Computed values

crystal  space group  method  remark  E_f [eV atom⁻¹]  observed
MgZnTe2  Pna2_1, #33  PET-OMAD-S (machine-learned potential)  -  -0.60  -
marcasite-type NiSe2  Pnnm  HSE06  doubtful: it includes the strain energy of another functional's geometry  -0.20  NiSe2 (Pa-3): formation enthalpy -108.9 kJ/mol (298 K, quoted from Gmelin's Handbook of Inorganic Chemistry)
Ti5As2S  Pbam, #55  HSE06  doubtful: it includes the strain energy of another functional's geometry  -1.09  -
SrCd6Zn3Ag  P-6m2  PET-OMat-S (machine-learned potential)  -  -0.13  -